Tl4ZrSe4 (space group C2/m, monoclinic) by DFT-HSE06 → calculated band gap 1.4 eV
Mn2FeCo (space group R3m), (11-20) surface, 4.9 Å film by HSEsol → calculated band gap 0.0 eV
NaAlP2Se6 (space group C2), sheet, 3 layers by HSE06+D3 → calculated band gap 3.0 eV
SrAu2SnSe2S2 (space group C2, monoclinic) by r2SCANh → calculated band gap 1.6 eV
Ir2In3 (space group P-3m1), (0001) surface, 5.5 Å film by DFT-HSE06 → calculated band gap 0.0 eV
Zn3Al (space group P4/mmm), (110) surface, 9.8 Å film by DFT-PBEsol → calculated band gap 0.0 eV
NbV4W5 (space group P4/mmm), (110) surface, 8.7 Å film by vdW-DF2 → calculated band gap 0.0 eV
Ta7Mo, (100) film, about 9 Å thick ({110} on the underlying cubic axes), with W for the outermost Mo by DFT-HSE06 → calculated band gap 0.0 eV
BaSr3Zn2 (110) (space group P4mm, tetragonal), 5.5 Å thick film by DFT-PBEsol → calculated band gap 0.0 eV
Sc4PtIn3 (space group P4/mmm), (110) surface, 4.6 Å film by DFT-HSE06 → calculated band gap 0.0 eV
wurtzite indium phosphide by DFT-HSE06 → calculated band gap 1.4 eV; vs lab value: InP (P63mc): band gap 1.42 eV (nanostructure, 300 K, photoluminescence)
SnGe3 (001) (space group Cmcm, orthorhombic), d_slab = 8.3 Å, hydrogen termination by DFT-PBEsol → calculated band gap 0.8 eV